Simulation summary

crystal  symmetry  system  experiment  method  remark  theoretical bandgap energy [eV]
ZrOS  P-4m2  -  -  GW (G0W0 from PBE)  -  2.17
chromium(II) fluoride  P42/mnm  -  -  r²SCAN+rVV10  not the ground state  0.63
CaGa3Ge3H3Sr2  R3  -  -  PW91  -  0.48
Al2PCl  P-6m2  on the lattice of Ga2PCl  -  rev-vdW-DF2  -  0.77
GePtSiV  Pm  (001) plane strained biaxially by +3%  -  SCAN  -  0.00
K4ZnSbAs  R3m  -  -  HSE06@PBE  -  1.27
zinc-blende aluminum antimonide  -  -  band gap = 1.6 eV  r2SCAN  -  1.50
GaInO3  Cm  +0.8% axial strain in the [001] direction  unstrained GaInO3 (β-Ga2O3 type, C2/m): band gap = 3.3 eV (approximate)  r2SCAN  -  1.82
Ti4HgPbC2  P-6m2  +1% biaxial strain in the (11-20) plane, other dimensions held  -  revPBE  -  0.00
InO7ScZn4  P63/mmc  (0001) plane strained biaxially by +1%  -  PBE  -  1.20
Al3As2InP2  R3m  (0001) plane strained biaxially by -2.25%, remaining dimensions unchanged  -  PBEsol  -  1.06
As2BeTeY2  P-6m2  lattice fixed to that of BeLa2As2Te  -  HSE06  -  1.82
ordered Ga1.5Al0.5O3  Cm  at p = 4 GPa  Ga1.5Al0.5O3 (alloy, monoclinic beta, C2/m): band gap = 5.15 eV (film, XPS energy loss onset)  PBE0@PBE  -  5.14
HfO8TiZr2  I-42m  -  -  GW (G0W0 from PBE)  -  5.33
N3Nb2V  P-6m2  (0001) plane strained biaxially by +3.6%, remaining dimensions unchanged  -  optB88-vdW  -  0.00
Al2CS  R3m  +1% [1-100] uniaxial strain, lateral dimensions fixed  -  r2SCAN  -  1.24